First-principles data

Formula & Symmetry & Theory & Result & measured \\
\hline
PrRuGe & P4/nmm, #129 & r²SCAN & electron-phonon coupling parameter λ_ep 0.50; proportion of the total e-ph coupling strength λ carried by the three lowest-lying branches 37 %; superconducting transition temperature neglecting 4f magnetic moments 0.97 K; SC transition temperature including gap anisotropy in the absence of 4f moments 1.0 K; critical temperature T_c from McMillan's formula with 4f magnetism ignored 1.1 K; critical temperature T_c from the Allen–Dynes formula with the 4f electrons treated as nonmagnetic 1.1 K & - \\
Mn3Sn2 & Pnma, #62 & GGA-PBEsol & λ_ep (minority spin) 0.87; minority-spin transport electron-phonon coupling constant 0.87 & - \\
Mo & Im-3m & r²SCAN & electron-phonon coupling parameter λ_ep 0.43; superconducting critical temperature T_c 0.69 K; superconducting Tc from anisotropic theory 0.99 K; critical temperature T_c estimated with McMillan's equation 0.76 K; Allen–Dynes T_c 0.78 K; superconducting energy gap 0.10 meV & electron–phonon coupling constant = 0.41 (bcc, by McMillan's formula, Coulomb pseudopotential taken as 0.13), superconducting temperature = 0.92 K \\
Zr3C2N & P-3m1, #164 & r²SCAN & electron-phonon coupling parameter λ_ep 0.31; proportion of the total e-ph coupling strength λ carried by the three lowest-lying branches 13 %; superconducting critical temperature T_c 0.00 K; superconducting Tc from anisotropic theory 0.00 K; electronic specific heat coefficient γ including electron-phonon enhancement 3.1 mJ/(K² mol of formula units); N(E_F) for both spins 0.17 per eV per atom & - \\
LaPdSn & P-62m & r²SCAN & electron-phonon coupling parameter λ_ep 0.17; proportion of the total e-ph coupling strength λ carried by the three lowest-lying branches 23 %; superconducting critical temperature T_c 0.00 K; superconducting Tc from anisotropic theory 0.00 K; electronic specific heat coefficient γ including electron-phonon enhancement 2.0 mJ/(K² mol of formula units); N(E_F) for both spins 0.24 per eV per atom & - \\
Ta4Nb & I4/m, #87 & r²SCAN & electron-phonon coupling parameter λ_ep 1.10; proportion of the total e-ph coupling strength λ carried by the three lowest-lying branches 31 %; superconducting critical temperature T_c 10 K; superconducting Tc from anisotropic theory 10 K; critical temperature T_c estimated with McMillan's equation 10 K; Allen–Dynes T_c 11 K & Nb0.2Ta0.8 (alloy, Im-3m): superconducting temperature = 4.65 K \\
Cr2VTe4 & C2/m, #12 & GGA-PBEsol & λ_ep (minority spin) 0.63; minority-spin transport electron-phonon coupling constant 0.64 & - \\
CaPd4Si2 & P42/mnm, #136 & r²SCAN & electron-phonon coupling parameter λ_ep 0.39; proportion of the total e-ph coupling strength λ carried by the three lowest-lying branches 15 %; superconducting critical temperature T_c 0.25 K; superconducting Tc from anisotropic theory 0.27 K; critical temperature T_c estimated with McMillan's equation 0.30 K; Allen–Dynes T_c 0.30 K & - \\
HfCo2Si2 & I4/mmm, #139 & r²SCAN & electron-phonon coupling parameter λ_ep 0.22; proportion of the total e-ph coupling strength λ carried by the three lowest-lying branches 39 %; superconducting critical temperature T_c 0.00 K; superconducting Tc from anisotropic theory 0.00 K; electronic specific heat coefficient γ including electron-phonon enhancement 5.7 mJ/(K² mol of formula units); N(E_F) for both spins 0.40 per eV per atom & - \\
ZrIn3 & I4/mmm, #139 & r²SCAN & electron-phonon coupling parameter λ_ep 0.23; proportion of the total e-ph coupling strength λ carried by the three lowest-lying branches 30 %; superconducting critical temperature T_c 0.00 K; superconducting Tc from anisotropic theory 0.00 K; electronic specific heat coefficient γ including electron-phonon enhancement 3.7 mJ/(K² mol of formula units); N(E_F) for both spins 0.32 per eV per atom & - \\
Nb7B4C4 & Immm, #71 & r²SCAN & electron-phonon coupling parameter λ_ep 0.40; proportion of the total e-ph coupling strength λ carried by the three lowest-lying branches 28 %; superconducting critical temperature T_c 0.52 K; superconducting Tc from anisotropic theory 3.5 K; critical temperature T_c estimated with McMillan's equation 0.61 K; Allen–Dynes T_c 0.62 K & - \\
Sc4As3Se & Cmmm, #65 & r²SCAN & electron-phonon coupling parameter λ_ep 0.18; proportion of the total e-ph coupling strength λ carried by the three lowest-lying branches 9 %; superconducting critical temperature T_c 0.00 K; superconducting Tc from anisotropic theory 0.00 K; electronic specific heat coefficient γ including electron-phonon enhancement 5.4 mJ/(K² mol of formula units); N(E_F) for both spins 0.24 per eV per atom & - \\
YZnSn2 & P4/nmm, #129 & PBEsol+SOC & electron-phonon coupling parameter λ_ep 0.67; proportion of the total e-ph coupling strength λ carried by the three lowest-lying branches 51 %; superconducting critical temperature T_c 1.3 K; superconducting Tc from anisotropic theory 1.3 K; critical temperature T_c estimated with McMillan's equation 1.6 K; Allen–Dynes T_c 1.7 K & - \\
LuRhAl & Pnma, #62 & r²SCAN & electron-phonon coupling parameter λ_ep 0.49; proportion of the total e-ph coupling strength λ carried by the three lowest-lying branches 29 %; superconducting critical temperature T_c 0.74 K; superconducting Tc from anisotropic theory 0.82 K; critical temperature T_c estimated with McMillan's equation 0.88 K; Allen–Dynes T_c 0.90 K & - \\
ThAu2 & P6/mmm, #191 & r²SCAN & electron-phonon coupling parameter λ_ep 0.39; proportion of the total e-ph coupling strength λ carried by the three lowest-lying branches 42 %; superconducting critical temperature T_c 0.11 K; superconducting Tc from anisotropic theory 0.13 K; critical temperature T_c estimated with McMillan's equation 0.13 K; Allen–Dynes T_c 0.13 K & - \\
Y2Rh3Ga & R-3m, #166 & r²SCAN & electron-phonon coupling parameter λ_ep 0.34; proportion of the total e-ph coupling strength λ carried by the three lowest-lying branches 37 %; superconducting critical temperature T_c 0.00 K; superconducting Tc from anisotropic theory 0.00 K; electronic specific heat coefficient γ including electron-phonon enhancement 8.4 mJ/(K² mol of formula units); N(E_F) for both spins 0.44 per eV per atom & - \\
La4Sb3 & I-43d, #220 & PBEsol+SOC & electron-phonon coupling parameter λ_ep 0.55; proportion of the total e-ph coupling strength λ carried by the three lowest-lying branches 10 %; superconducting critical temperature T_c 1.2 K; superconducting Tc from anisotropic theory 1.3 K; critical temperature T_c estimated with McMillan's equation 1.4 K; Allen–Dynes T_c 1.4 K & superconducting temperature = 0.25 K (anti-Th3P4 type) \\
ZrCu4Zn & F-43m & r²SCAN & electron-phonon coupling parameter λ_ep 0.12; proportion of the total e-ph coupling strength λ carried by the three lowest-lying branches 21 %; superconducting critical temperature T_c 0.00 K; superconducting Tc from anisotropic theory 0.00 K; electronic specific heat coefficient γ including electron-phonon enhancement 2.7 mJ/(K² mol of formula units); N(E_F) for both spins 0.17 per eV per atom & - \\
Sc2FeRh5B2 & P4/mbm, #127 & GGA-PBEsol & λ_ep (minority spin) 0.43; minority-spin transport electron-phonon coupling constant 0.45 & - \\
NiPt & Pmma, #51 & GGA-PBEsol & λ_ep (minority spin) 0.55; minority-spin transport electron-phonon coupling constant 0.64 & - \\
CoGa2Al6 & P-62m, #189 & r²SCAN & electron-phonon coupling parameter λ_ep 0.76; proportion of the total e-ph coupling strength λ carried by the three lowest-lying branches 65 %; superconducting critical temperature T_c 3.3 K; superconducting Tc from anisotropic theory 4.7 K; critical temperature T_c estimated with McMillan's equation 3.8 K; Allen–Dynes T_c 4.0 K & - \\
Ca2Pd2In & C2/c & r²SCAN & electron-phonon coupling parameter λ_ep 0.17; proportion of the total e-ph coupling strength λ carried by the three lowest-lying branches 24 %; superconducting critical temperature T_c 0.00 K; superconducting Tc from anisotropic theory 0.00 K; electronic specific heat coefficient γ including electron-phonon enhancement 4.1 mJ/(K² mol of formula units); N(E_F) for both spins 0.29 per eV per atom & - \\
ScPt5Si & P4/mmm & r²SCAN & electron-phonon coupling parameter λ_ep 0.17; proportion of the total e-ph coupling strength λ carried by the three lowest-lying branches 30 %; superconducting critical temperature T_c 0.00 K; superconducting Tc from anisotropic theory 0.00 K; electronic specific heat coefficient γ including electron-phonon enhancement 6.1 mJ/(K² mol of formula units); N(E_F) for both spins 0.31 per eV per atom & - \\
NiAs-type PtSb & P63/mmc & r²SCAN & electron-phonon coupling parameter λ_ep 0.66; proportion of the total e-ph coupling strength λ carried by the three lowest-lying branches 54 %; superconducting critical temperature T_c 1.9 K; superconducting Tc from anisotropic theory 2.4 K; critical temperature T_c estimated with McMillan's equation 2.1 K; Allen–Dynes T_c 2.2 K & superconducting temperature = 2.1 K (B8_1) \\
ThMg2 & Fd-3m, #227 & PBEsol+SOC & electron-phonon coupling parameter λ_ep 0.48; proportion of the total e-ph coupling strength λ carried by the three lowest-lying branches 48 %; superconducting critical temperature T_c 0.47 K; superconducting Tc from anisotropic theory 0.48 K; critical temperature T_c estimated with McMillan's equation 0.52 K; Allen–Dynes T_c 0.54 K & - \\
BiCu3Se4 & I-42m, #121 & r²SCAN & electron-phonon coupling parameter λ_ep 0.40; proportion of the total e-ph coupling strength λ carried by the three lowest-lying branches 35 %; superconducting critical temperature T_c 0.16 K; superconducting Tc from anisotropic theory 0.22 K; critical temperature T_c estimated with McMillan's equation 0.21 K; Allen–Dynes T_c 0.21 K & - \\
Zr3NiO & Cmcm, #63 & r²SCAN & electron-phonon coupling parameter λ_ep 0.64; proportion of the total e-ph coupling strength λ carried by the three lowest-lying branches 35 %; superconducting critical temperature T_c 2.9 K; superconducting Tc from anisotropic theory 3.2 K; critical temperature T_c estimated with McMillan's equation 3.3 K; Allen–Dynes T_c 3.4 K & - \\
BaMg2InGa & I4mm & r²SCAN & electron-phonon coupling parameter λ_ep 0.33; proportion of the total e-ph coupling strength λ carried by the three lowest-lying branches 30 %; superconducting critical temperature T_c 0.00 K; superconducting Tc from anisotropic theory 0.00 K; electronic specific heat coefficient γ including electron-phonon enhancement 6.5 mJ/(K² mol of formula units); N(E_F) for both spins 0.41 per eV per atom & - \\
Ti5Ge3N & P63/mcm, #193 & r²SCAN & electron-phonon coupling parameter λ_ep 0.37; proportion of the total e-ph coupling strength λ carried by the three lowest-lying branches 15 %; superconducting critical temperature T_c 0.24 K; superconducting Tc from anisotropic theory 0.25 K; critical temperature T_c estimated with McMillan's equation 0.28 K; Allen–Dynes T_c 0.28 K & - \\
HoZn3 & Pnma, #62 & r²SCAN & electron-phonon coupling parameter λ_ep 0.42; proportion of the total e-ph coupling strength λ carried by the three lowest-lying branches 16 %; superconducting transition temperature neglecting 4f magnetic moments 0.29 K; SC transition temperature including gap anisotropy in the absence of 4f moments 0.30 K; critical temperature T_c from McMillan's formula with 4f magnetism ignored 0.33 K; critical temperature T_c from the Allen–Dynes formula with the 4f electrons treated as nonmagnetic 0.34 K & - \\
Zr2Zn3Ga3 & Pmmm, #47 & r²SCAN & electron-phonon coupling parameter λ_ep 0.23; proportion of the total e-ph coupling strength λ carried by the three lowest-lying branches 15 %; superconducting critical temperature T_c 0.00 K; superconducting Tc from anisotropic theory 0.00 K; electronic specific heat coefficient γ including electron-phonon enhancement 5.7 mJ/(K² mol of formula units); N(E_F) for both spins 0.25 per eV per atom & - \\
ScCu2 & I4/mmm & r²SCAN & electron-phonon coupling parameter λ_ep 0.23; proportion of the total e-ph coupling strength λ carried by the three lowest-lying branches 50 %; superconducting critical temperature T_c 0.00 K; superconducting Tc from anisotropic theory 0.00 K; electronic specific heat coefficient γ including electron-phonon enhancement 3.2 mJ/(K² mol of formula units); N(E_F) for both spins 0.37 per eV per atom & - \\